Computed values

compound	symmetry	system	method	remark	volume [Å^3/atom]	experiment
Cd<sub>2</sub>HgZn<sub>3</sub>Te<sub>6</sub>	P3m1	-	GGA-PBEsol	-	31	-
SrPbV<sub>2</sub>O<sub>8</sub>	P-3	-	PET-OMat-S (machine-learned potential)	-	17	-
ScPd2Cu	P4/mmm	-	GGA-PBEsol	-	15	-
Y<sub>3</sub>AgZn<sub>2</sub>	P-3m1	-	SOGGA	-	22	-
AlGa2P2Sb	Cm	-	r²SCAN	-	23	-
HgBiSb	P3m1	-	AM05	-	29	-
Ti<sub>2</sub>TaVGe<sub>2</sub>	P-4m2	-	r²SCAN	-	16	-
BaPdAgIn	R3m	-	HSE	-	28	-
Rh<sub>7</sub>Co	Fm-3m	-	HISS	not the ground state	13	-
PtPdAgSb	F-43m	-	HISS+SOC	-	17	-
hexagonal VB<sub>2</sub>	-	+3% uniaxial strain along [0001]	r²SCAN	-	8	unstrained VB2 (P6/mmm): volume = 7.93 Å³/atom (295 K, diffraction)
SrAl<sub>2</sub>Se<sub>4</sub>	Cccm	-	r²SCAN	-	27	-
Ba<sub>2</sub>ZrPtO<sub>6</sub>	Fm-3m	-	rSCAN	-	14	-
CuGa<sub>3</sub>As<sub>2</sub>Te<sub>2</sub>	P-4m2	+1% biaxial strain in the (110) plane	GGA-PBEsol	-	25	-
ZnZrO<sub>3</sub>	R-3	-	r²SCAN	-	12	-
lithium niobite (LiNbO<sub>2</sub>)	-	-	PET-OMat-S+D3(BJ) (machine-learned potential)	-	10	volume = 9.66 Å³/atom (diffraction)